* ErAlP2O8 in I-4m2, No. 119: DFT (PBEsol) mass per unit volume 5.058 g/cm^3, mean NN distance 1.652 Å, cell length a 6.619 Å, lattice constant c 5.757 Å, average Al-site bond length (8 nearest neighbors) 2.149 Å
* Ba2CuWO6 in I4/mmm: r2SCAN meta-GGA mass per unit volume 7.593 g/cm^3, mean NN distance 2.108 Å, cell length a 5.556 Å, lattice constant c 8.756 Å, average Ba-site bond length (7 nearest neighbors) 2.855 Å
* rocksaline MgWN2: r2SCAN meta-GGA mass per unit volume 10.10 g/cm^3, mean NN distance 2.133 Å, cell length a 2.913 Å, lattice constant c 10.56 Å, average W-site bond length (6 nearest neighbors) 2.128 Å [experiment: a = 2.911, c = 10.586 Å (laboratory powder XRD)]
* GaSbO4 in C2/m: r2SCAN meta-GGA mass per unit volume 5.681 g/cm^3, mean NN distance 1.903 Å, cell length a 12.42 Å, lattice constant b 3.869 Å, lattice constant c 6.508 Å, angle β between the conventional lattice vectors a and c 107.2 deg [experiment: GaSbO4 (tetragonal, P42/mnm): density = 6.57 g/cm³]